Simulation summary

- YGdH<sub>2</sub>O<sub>4</sub> (#6): PBEsol density 5.862 g cm⁻³, mean nearest-neighbour (NN) spacing 1.621 Å, lattice parameter a 4.295 Å, b-axis lattice constant 3.640 Å, c-axis lattice parameter 5.976 Å, angle β between the conventional lattice vectors a and c 108.8 degrees
- P2Te3 (Pnma): PBE+D3(BJ) density 5.741 g cm⁻³, mean nearest-neighbour (NN) spacing 2.565 Å, lattice parameter a 10.32 Å, b-axis lattice constant 3.845 Å, c-axis lattice parameter 12.97 Å, avg. 1NN shell distance (Te site) 2.688 Å
- pyrochlore Ru<sub>2</sub>Cd<sub>2</sub>O<sub>7</sub>: PBEsol density 6.980 g cm⁻³, mean nearest-neighbour (NN) spacing 1.987 Å, lattice parameter a 10.09 Å, ⟨d<sub>NN</sub>⟩ (Ru site, 6-fold coordination) 1.914 Å
- NbYO<sub>4</sub> (#13), Pc starting geometry: PBE density 5.458 g cm⁻³, mean nearest-neighbour (NN) spacing 1.978 Å, lattice parameter a 5.133 Å, b-axis lattice constant 5.487 Å, c-axis lattice parameter 5.339 Å, angle β between the conventional lattice vectors a and c 95.89 degrees [measured: NbYO4 (C2/c): density = 5.52 g/cm³]
- LuLa<sub>3</sub>O<sub>6</sub> (#6): PBE density 7.129 g cm⁻³, mean nearest-neighbour (NN) spacing 2.294 Å, lattice parameter a 6.196 Å, b-axis lattice constant 3.983 Å, c-axis lattice parameter 6.505 Å, angle β between the conventional lattice vectors a and c 93.83 degrees
- TaNbN2 (Imm2): PBE density 11.46 g cm⁻³, mean nearest-neighbour (NN) spacing 2.235 Å, lattice parameter a 2.956 Å, b-axis lattice constant 5.782 Å, c-axis lattice parameter 5.119 Å, ⟨d<sub>NN</sub>⟩ (Nb site, 6-fold coordination) 2.238 Å
- ZnCa<sub>4</sub>O<sub>5</sub> (#139): PBE density 3.807 g cm⁻³, mean nearest-neighbour (NN) spacing 2.266 Å, lattice parameter a 3.375 Å, c-axis lattice parameter 23.42 Å, ⟨d<sub>NN</sub>⟩ (Ca site, 6-fold coordination) 2.386 Å
- AuCs<sub>2</sub>AsF<sub>6</sub> (#225): PBEsol density 5.854 g cm⁻³, mean nearest-neighbour (NN) spacing 2.320 Å, lattice parameter a 9.043 Å, ⟨d<sub>NN</sub>⟩ (F site, 2-fold coordination) 2.261 Å
- cubic SrCl<sub>2</sub>, ε<sub>biax</sub> = -2% in the (001) plane: PBEsol density 3.289 g cm⁻³, mean nearest-neighbour (NN) spacing 2.963 Å, shortest Sr–neighbor distance in the first coordination shell 2.963 Å, first-shell Sr bond distance (max.) 2.963 Å, strain perpendicular to the (001) plane 1.201 % [measured: unstrained SrCl2 (fluorite, Fm-3m): density = 3.052 g/cm³ (300 K, X-ray density)]
- FeB (#63): PBEsol density 7.139 g cm⁻³, mean nearest-neighbour (NN) spacing 1.964 Å, lattice parameter a 2.840 Å, b-axis lattice constant 7.399 Å, c-axis lattice parameter 2.951 Å, ⟨d<sub>NN</sub>⟩ (Fe site, 7-fold coordination) 2.116 Å [measured: a = 2.951, b = 7.564, c = 2.953 Å (powder, X-ray diffraction, on the paper's own axes); FeB (Pnma): density = 6.71 g/cm³ (X-ray density)]
- SnC (#156): r²SCAN density 6.753 g cm⁻³, mean nearest-neighbour (NN) spacing 2.185 Å, lattice parameter a 3.568 Å, c-axis lattice parameter 14.58 Å, minimum nearest-neighbour distance for Sn 2.184 Å
- W<sub>3</sub>Hf<sub>2</sub>N<sub>5</sub> (#139): PBEsol density 15.33 g cm⁻³, mean nearest-neighbour (NN) spacing 2.141 Å, lattice parameter a 3.093 Å, c-axis lattice parameter 22.16 Å, ⟨d<sub>NN</sub>⟩ (W site, 6-fold coordination) 2.215 Å